DFT results

Task: estimate the r²SCAN result for TiZr3N4 (R-3m).
Answer: volume 11 Å³ per atom

As measured, MgMoO4 (C2/m) has a volume of 13.23 Å³/atom (293 K, diffraction).
Q: What does r²SCAN give for beta-MgMoO4 (C2/m)?
A: The volume is 13 Å³ per atom.

Q: What does r²SCAN+U give for TiFe2BaO6 (P3m1)?
A: The volume is 12 Å³ per atom.

Experiment gives LaB3O6 (C2/c) a volume of 10.53 Å³/atom (diffraction).
Q: What does r²SCAN give for alpha-LaB3O6 (NM calculation)?
A: The volume is 11 Å³ per atom.

In experiments on CrLiSi2O6 (C2/c), the volume is 10.15 Å³/atom (335 K, diffraction).
Task: estimate the r²SCAN+U+rVV10 result for CrLiSi2O6 pyroxene (C2/c).
Answer: volume 10 Å³ per atom

Q: What does r²SCAN give for SnSi6 (P-1)?
A: The volume is 22 Å³ per atom.

Task: estimate the r²SCAN result for Al8Ni5Na5O24 (Amm2).
Answer: volume 10 Å³ per atom

Q: What does r²SCAN give for In2Mg2BaN4 (P3m1)?
A: The volume is 16 Å³ per atom.

Q: What does r²SCAN give for Al2Mn3V (P-3m1)?
A: The volume is 14 Å³ per atom.

Q: What does r²SCAN give for GaCuTi6 (P4/mmm)?
A: The volume is 16 Å³ per atom.

Q: What does r²SCANh give for Al6MgP4Te4 (F-43m)?
A: The volume is 25 Å³ per atom.

Task: estimate the r²SCAN result for Cu2ScAlO4 (P63/mmc).
Answer: volume 10 Å³ per atom

Task: estimate the r²SCAN result for Al6Ga2Co (P-62m).
Answer: volume 16 Å³ per atom

Task: estimate the r²SCAN result for Rh5Ba2B4 (Fmmm).
Answer: volume 15 Å³ per atom

Task: estimate the r²SCAN result for IrNi2Fe2 (P63/mmc).
Answer: volume 12 Å³ per atom

Q: What does r²SCAN+rVV10 give for Cu4Bi2O (P21)?
A: The volume is 18 Å³ per atom.